Calculated properties

Calculations on Sc2(SO4)3 (scandium sulfate) (R-3) with r2SCAN yield an average volume per atom of 15 Å^3/atom. Measurements on Sc2(SO4)3 (R-3c) find a volume of 14.46 Å³/atom (diffraction).